When a sheet of InSe (two layers, turned 180°, Se over Se) is calculated with PBE+D3(BJ), the lattice constant a is 4.017 Å, the mean distance to the nearest neighbour is 2.659 Å, the height between the outermost atoms is 14.48 Å and the spacing of the two layers' centres is 9.092 Å.
When a sheet of InS (two layers, turned 180°, S over In) is calculated with PBE+D3(BJ), the lattice constant a is 3.863 Å, the mean distance to the nearest neighbour is 2.529 Å, the height between the outermost atoms is 13.29 Å and the spacing of the two layers' centres is 8.107 Å.
We ran GGA-PBEsol on WRuIr2 [Pmm2] and found that its lattice constant a is 2.739 Å, its lattice constant b is 4.352 Å, its lattice constant c is 4.767 Å, its density is 19.57 g/cm³, its mean distance to the nearest neighbour is 2.685 Å and its mean distance from Ru to its 12 nearest neighbours is 2.712 Å.
We ran r2SCAN+D3(BJ) on a sheet of BiSbSeTe2 (two layers, turned 180°, Te over Sb) and found that its lattice constant a is 4.236 Å, its mean distance to the nearest neighbour is 3.010 Å, its height between the outermost atoms is 17.47 Å and its spacing of the two layers' centres is 10.32 Å.
When Pb2CGe [R3m, rhombohedral] is calculated with GGA-PBEsol, the lattice constant a is 4.042 Å, the lattice constant c is 20.86 Å, the density is 8.425 g/cm³, the mean distance to the nearest neighbour is 2.408 Å and the mean distance from Ge to its 4 nearest neighbours is 2.682 Å.
Experimentally, GaPO4 (C2221) has a = 6.988, b = 6.962, c = 6.877 Å (powder, diffraction, on the paper's own axes) and a density of 3.26 g/cm³ (orthorhombic (pseudotetragonal), metastable modification, X-ray density). We ran DFT-LDA on GaPO4 [C2221] and found that its lattice constant a is 6.829 Å, its lattice constant b is 6.869 Å, its lattice constant c is 6.786 Å, its density is 3.437 g/cm³, its mean distance to the nearest neighbour is 1.581 Å and its mean distance from Ga to its 4 nearest neighbours is 1.811 Å.
We ran PBE+D3(BJ) on a sheet of MoTe2 (two layers, turned 180°, Te over Te) and found that its lattice constant a is 3.498 Å, its mean distance to the nearest neighbour is 2.718 Å, its height between the outermost atoms is 11.24 Å and its spacing of the two layers' centres is 7.602 Å.
We ran r2SCAN+D3(BJ) on a sheet of cadmium chloride (2L, θ = 180°, Cl atop Cd) and found that its lattice constant a is 3.831 Å, its mean distance to the nearest neighbour is 2.643 Å, its height between the outermost atoms is 8.786 Å and its spacing of the two layers' centres is 5.887 Å.
When a sheet of InSbTe3 (parallel-stacked bilayer with Te directly above non-interfacial Te) is calculated with PBE+D3(BJ), the lattice constant a is 4.266 Å, the mean distance to the nearest neighbour is 2.980 Å, the height between the outermost atoms is 16.90 Å and the spacing of the two layers' centres is 9.798 Å.
We ran PBE+D3(BJ) on a sheet of SbGaSe2Te (2L, θ = 180°, Se atop Sb) and found that its lattice constant a is 3.926 Å, its mean distance to the nearest neighbour is 2.762 Å, its height between the outermost atoms is 16.14 Å and its spacing of the two layers' centres is 9.523 Å.
We ran PBE+D3(BJ) on a sheet of ZrSSe (2L, θ = 180°, S atop Zr) and found that its lattice constant a is 3.689 Å, its mean distance to the nearest neighbour is 2.598 Å, its height between the outermost atoms is 9.042 Å and its spacing of the two layers' centres is 5.990 Å.
As measured, SrTiO3 (Pm-3m) has a = 3.905 Å (cubic perovskite, bulk) and a density of 5.13 g/cm³ (specific gravity). When cubic strontium titanate [Pm-3m, cubic] is calculated with GGA-PBEsol, the lattice constant a is 3.891 Å, the density is 5.172 g/cm³, the mean distance to the nearest neighbour is 2.107 Å and the mean distance from Ti to its 6 nearest neighbours is 1.946 Å.
When In3NPAs [P3m1, trigonal] is calculated with GGA-PBE, the lattice constant a is 4.042 Å, the lattice constant c is 10.06 Å, the density is 5.417 g/cm³, the mean distance to the nearest neighbour is 2.397 Å and the mean distance from As to its 4 nearest neighbours is 2.612 Å.
When VZrSiGe [Pmm2, orthorhombic] is calculated with GGA-PBEsol, the lattice constant a is 3.488 Å, the lattice constant b is 3.928 Å, the lattice constant c is 4.654 Å, the density is 6.324 g/cm³, the mean distance to the nearest neighbour is 2.640 Å and the mean distance from Zr to its 10 nearest neighbours is 2.812 Å.
When a sheet of BiSbTe3 (two monolayers in the same orientation, tellurium above tellurium) is calculated with PBE+D3(BJ), the lattice constant a is 4.289 Å, the mean distance to the nearest neighbour is 3.052 Å, the height between the outermost atoms is 18.72 Å and the spacing of the two layers' centres is 11.22 Å.
When a sheet of PtS2 (two layers, turned 180°, S over S) is calculated with PBE+D3(BJ), the lattice constant a is 3.536 Å, the mean distance to the nearest neighbour is 2.388 Å, the height between the outermost atoms is 8.490 Å and the spacing of the two layers' centres is 6.008 Å.